| compound | symmetry | system | method | remark | result | measured |
|---|---|---|---|---|---|---|
| Mg2Ni3P | P6_3/mmc, #194 | - | LDA | - | D(E) averaged from about 0.4 eV below to about 0.4 eV above EF 0.505 states/eV per atom | - |
| In4AlP4As | I-4m2 | - | PET-OMat-S (machine-learned potential) | without LO-TO splitting | ω_max(Γ) 393 cm-1 | - |
| Ca2LaZn3 | P4/mmm, #123 | - | PET-MAD-S 1.6 (machine-learned potential) | - | Hill-averaged shear modulus GH 21.68 GPa; Young's modulus (Voigt–Reuss–Hill average) 54.58 GPa; elastic stiffness coefficient c11 55.16 GPa; elastic stiffness coefficient c12 27.09 GPa; elastic stiffness coefficient c13 28.27 GPa; elastic stiffness coefficient c33 62.48 GPa | - |
| In5GaAs2Sb4 | C2 | (100) surface, 20.1 Å film | r2SCAN+D3(BJ)-ATM | - | calculated electronic band gap 0.32 eV | - |
| Zr4NiSn | P4/mcc, #124 | neutral nickel-site vacancy, 24-atom cell | LDA | - | D(E) averaged from about 0.4 eV below to about 0.4 eV above EF 1.208 states/eV per atom | - |
| PdNi3 | R-3m, #166 | - | PBEsol | - | net magnetization 0.55 μ_B/atom | Ni0.75Pd0.25 (alloy, Fm-3m): saturation moment per atom = 0.59 μB |
| ScZr4Cu(110) surface | P4/mmm, #123 | 8.9 Å film | r2SCAN | - | mean nearest-neighbour distance 2.880 Å; slab thickness between the outermost nuclei 7.011 Å; shortest interatomic distance 2.710 Å | - |
| Nb4VW3 | Cmmm, #65 | - | PBEsol | - | calculated electronic band gap 0.00 eV | - |
| PdGa4Al | I4/mcm, #140 | neutral palladium-on-gallium antisite, 24-atom cell | HSE12 | - | D(E) averaged from about 0.4 eV below to about 0.4 eV above EF 0.261 states/eV per atom | - |
| Zr2ZnSi | Amm2, #38 | - | rev-vdW-DF2 | - | D(E) averaged from about 0.2 eV below to about 0.2 eV above EF 0.624 states/eV per atom; average Fermi velocity 3.729 10⁵ m/s | - |
| BaZrGeO5 | C2/c, #15 | bismuth-on-germanium substitution, 1 in 4 | HSE06 | - | substitutional energy 4.04 eV | - |
| NbCoTe2 | P3m1, #156 | neutral tellurium-site vacancy (4-fold site), 36-atom cell, from the pure elements | r2SCAN | doubtful: it includes the strain energy of another functional's geometry | E_f 2.38 eV | - |
| V2CSn MAX phase(11-20) surface | P6_3/mmc, #194 | 7.7 Å film | PBEsol | - | surface energy σ 2.27 J/m2 | - |
| RbErO2(11-20) surface | R-3m, #166 | 6.9 Å film | PBEsol | - | surface energy σ 0.90 J/m2 | - |
| ZrTa3V8 | P3m1 | - | r2SCAN+SOC | - | D(E) averaged from about 0.4 eV below to about 0.4 eV above EF 1.149 states/eV per atom | - |
| HfSn2PtS8 | P3m1, #156 | selenium-on-sulfur substitution (site 6 of 8), 1 in 24 | LDA | - | substitutional energy 0.35 eV | - |
| ordered Si0.5Ge0.3125Sn0.1875 | P1, #1 | neutral silicon-site vacancy (site 3 of 8), 32-atom cell | BEEF-vdW | - | D(E) averaged from about 0.4 eV below to about 0.4 eV above EF 0.174 states/eV per atom | - |
| Ir2Si(010) surface | Pnma, #62 | 4.0 Å film | HSE06 | doubtful: it includes the strain energy of another functional's geometry | surface energy σ 2.63 J/m2 | - |
| LiMgPdSn-type TiFeCoSn(110) surface | - | 4.2 Å film | LDA | - | D(E) averaged from about 0.2 eV below to about 0.2 eV above EF 1.180 states/eV per atom; spin polarisation of the electronic states near the Fermi level -42.51 %; highest spin magnetic moment among all atomic sites 0.833 Bohr magnetons | - |
| MgHgZn2S4 | I-42m, #121 | antimony-on-sulfur substitution, 1 in 16 | r2SCAN+D3(BJ) | doubtful | net magnetic moment of the simulation cell (spin only) 0.333 Bohr magnetons; highest spin magnetic moment among all atomic sites 0.090 Bohr magnetons | - |
| Ga2TeSe | P2/m | - | SCAN+rVV10 | - | hole effective mass mh* harmonically averaged over directions 0.193 m_0 | - |
| La4PdPS2 | P2/m, #10 | - | MS1 | - | D(E) averaged from about 0.4 eV below to about 0.4 eV above EF 0.644 states/eV per atom | - |
| HfGe3Si2N8 | C2/m, #12 | arsenic-on-nitrogen substitution (next to 1 Ge, 1 Hf and 2 Si), 1 in 16 | r2SCAN | - | calculated max. energy gap near EF 0.826 eV; calculated energy gap between occupied and unoccupied states 0.826 eV | - |
| AgLaCdF6 | P-6, #174 | - | r2SCAN | - | atomic volume 13.6 Å³ per atom | - |
| Nb2MoAl3N6 | P3m1, #156 | neutral niobium-on-aluminum antisite (site 1 of 3), 48-atom cell, from the pure elements | HSE06 | doubtful: it includes the strain energy of another functional's geometry | E_f 0.28 eV | - |
| Ga3NP2 | I-4m2 | neutral N-on-P antisite, 30-atom cell | r2SCAN | - | average outward relaxation of the first-neighbor shell around the defect -0.278 Å; max. displacement of host atoms 0.322 Å | - |
| KHgSe(001) surface | C2/m, #12 | 14.5 Å film | PET-MAD-S 1.6+D3(BJ) (machine-learned potential) | - | surface energy σ 0.26 J/m2 | - |
| Cd4HgSe2Te3(010) surface | R3m, #160 | 4.5 Å film | HSE06 | - | CBM depth below vacuum 3.36 eV | - |
| VTaC2 | C2/m | (100) surface, 19.4 Å film | r2SCAN | - | E_vac − EF 3.92 eV | - |
| HfZrSn | Pnma | (001) surface, 13.6 Å film | HSE06 | - | calculated electronic band gap 0.00 eV | - |
| TaCoNi | I4mm | (100) surface, 4.7 Å film | r2SCAN | - | net magnetization 0.23 μ_B/atom | - |
| La2Ir3PdAl4 | P-4m2 | neutral Al interstitial, 40-atom cell | r2SCAN | - | D(E) averaged from about 0.4 eV below to about 0.4 eV above EF 0.579 states/eV per atom | - |